Simulation summary

Crystal & Space group & System & Functional & Atomic volume [A^3/atom] & measured \\
\hline
wurtzite GaN & P63mc & - & GGA-PBE & 12 & volume 11.52 Å³/atom (diffraction) \\
SrB6 & Pm-3m & - & CHGNet 0.3.0 (machine-learned potential) & 11 & - \\
full-Heusler Fe2MnSi & - & - & WC & 11 & volume 10.92 Å³/atom (diffraction) \\
CdZnAsCl & R3m & at 1.5 GPa & GGA-PBEsol & 24 & - \\